Computed values

L12 Pt₃Mn in #221, ferromagnetic by DFT-PBE → net magnetic moment 1.09 μB/atom; vs measured: Pt3Mn (Cu3Au type, Pm-3m): saturation moment per atom 1.03 μB (77 K)
Bi2S3, sheet by DFT (r2SCAN) → lattice constant a 4.013 Å, lattice constant b 9.345 Å, mean distance to the nearest neighbour 2.624 Å, height between the outermost atoms 6.348 Å, shortest distance from Bi to its first shell of neighbours 2.591 Å, longest distance from Bi to its first shell of neighbours 3.110 Å
TiTaRu₄ in #216 by DFT-PBEsol → density of states within about 0.2 eV of the Fermi level 1.265 states/eV per atom
BaSrBi₄O₁₂ in #10 by MACE-MPA-0+D3(BJ) (machine-learned potential) (remark: without LO-TO splitting) → highest zone-center phonon frequency 589 cm-1
tungsten trisulfide in #113 by DFT (r2SCAN) → density of states within about 0.4 eV of the Fermi level 0.582 states/eV per atom
InLiO in P4/mmm by DFT-PBEsol → lowest optical phonon at the zone centre (negative if imaginary) 84.39 cm⁻¹
InGaS₂ in #187, in the unit cell of InGaSe₂ by PBE+D3(BJ) → shear modulus (Hill average) 12.05 GPa, Young's modulus (Hill average) 27.16 GPa, elastic constant C11 63.69 GPa, elastic constant C12 12.34 GPa, elastic constant C13 0.71 GPa
LuBi₂O₄Cl in #123 by DFT-PBEsol → volume 16.0 Å³/atom; vs measured: volume 16.18 Å³/atom (diffraction)
CuMn₄AlSe₈ in #216 by DFT (LDA) → net magnetic moment 1.08 μB/atom
NbW₂MoSe₈ in #187 by GFN1-xTB (tight binding) → density of states within about 0.4 eV of the Fermi level 0.277 states/eV per atom, shear modulus (Hill average) 26.59 GPa, Young's modulus (Hill average) 68.14 GPa, elastic constant C11 143.9 GPa, elastic constant C12 28.07 GPa, elastic constant C13 13.13 GPa
Ag₆ZnIn in #123 by PET-MAD-S 1.6 (machine-learned potential) → lowest optical phonon at the zone centre (negative if imaginary) 72.89 cm⁻¹
MnFeCo₂Pt₂Ni₂ in #123, +1.2% equibiaxial strain in (001) by DFT-PBE → density of states within about 0.4 eV of the Fermi level 0.973 states/eV per atom, spin polarisation near the Fermi level -25.41 %, largest spin moment on one atom 3.265 μB, energy relative to the unstrained cell 2.245 meV/atom, mean in-plane stress, positive in tension 2.406 GPa